{"formula": "ordered Mg0.25Zn0.75S", "sg": "Pm, monoclinic", "xc": "r²SCAN", "computed Eg (direct) [eV]": 2.945, "measured": "Mg0.25Zn0.75S (alloy, P63mc): band gap = 3.95 eV (film, 300 K, optical transmission)"}
{"formula": "Pd", "xc": "LDA", "density of states within about 0.2 eV of the Fermi energy [states/eV per atom]": 2.138, "mean Fermi velocity ⟨vF⟩ [10⁵ m/s]": 3.092, "GH [GPa]": 61.91, "VRH-averaged elastic modulus E [GPa]": 170.3, "c11 [GPa]": 274.3, "c12 [GPa]": 204.8, "measured": "shear modulus = 43 GPa (polycrystal, coarse-grained, fully dense), Young's modulus = 124 GPa (fcc), C11 = 227.1 GPa (single crystal, 300 K), C12 = 176.04 GPa (single crystal, 300 K)"}
{"formula": "ZrGa2Al", "sg": "I-4m2, tetragonal", "xc": "HSE06", "elastic Debye temperature θD [K]": 475.8}
{"formula": "Cu3AlS4", "sg": "I-42m", "xc": "GGA-PBEsol", "c33 [GPa]": 119.5, "c44 [GPa]": 35.94, "ν (Hill average)": 0.383, "polycrystalline P-wave velocity [km s⁻¹]": 5.509, "transverse elastic wave velocity in the polycrystal [km s⁻¹]": 2.397, "elastic Debye temperature θD [K]": 310.3}
{"formula": "TiRuPtCu", "sg": "Pmmm, orthorhombic", "xc": "r2SCAN+rVV10", "density of states within about 0.2 eV of the Fermi energy [states/eV per atom]": 0.883, "mean Fermi velocity ⟨vF⟩ [10⁵ m/s]": 2.719}
{"formula": "Zr2SiGeO8", "sg": "I-4m2, tetragonal", "case": "-1% (110) biaxial strain", "xc": "G0W0+BSE", "exciton binding energy (lowest direct state) [eV]": 0.855, "lowest dipole-allowed exciton energy [eV]": 6.705, "n at 589 nm including e–h interaction": 2.025}
{"formula": "Na4BaP2", "sg": "R-3m", "xc": "GGA-PBEsol", "remark": "doubtful", "static dielectric constant κ": 22.9}
{"formula": "NaErO2", "sg": "I41/amd", "xc": "r²SCAN", "formation energy [eV atom⁻¹]": -3.00}
{"formula": "Zr2InS4", "sg": "P2/m, monoclinic", "xc": "GGA-PBEsol", "intrinsic resistivity at 300 K [μΩ·cm]": 85.3}
{"formula": "Fe5Ga", "sg": "Cmmm, orthorhombic", "case": "(001) plane strained biaxially by +1.6%, remaining dimensions unchanged", "xc": "HSE06", "computed VBM–CBM gap [eV]": 0.00}
{"formula": "HfMo2O8", "sg": "P-3m1, trigonal", "xc": "vdW-DF2", "computed VBM–CBM gap [eV]": 3.13}
{"formula": "ZrGeSb", "sg": "P4/nmm, tetragonal", "case": "+1% axial strain in the [001] direction", "xc": "OFR2", "density of states within about 0.2 eV of the Fermi energy [states/eV per atom]": 0.333, "elastic strain energy [meV per atom]": 1.038, "uniaxial stress (tension positive) [GPa]": 1.851}
{"formula": "RbYS2", "sg": "P-3m1, trigonal", "xc": "SOGGA", "computed Eg (direct) [eV]": 2.627}
{"formula": "chalcopyrite CuGaTe2", "sg": "I-42d, tetragonal", "xc": "HSE06", "computed VBM–CBM gap [eV]": 1.31, "measured": "band gap = 1.23 eV (chalcopyrite)"}
{"formula": "MoPt2", "sg": "Immm, orthorhombic", "case": "-0.5% axial strain in the [100] direction", "xc": "HSE06", "min. optical phonon freq. at Γ (imag. as negative) [1/cm]": 112.6}
{"formula": "CaHfIr", "sg": "P4/nmm, tetragonal", "xc": "PET-OMat-S (machine-learned potential)", "bulk modulus B0 [GPa]": 68}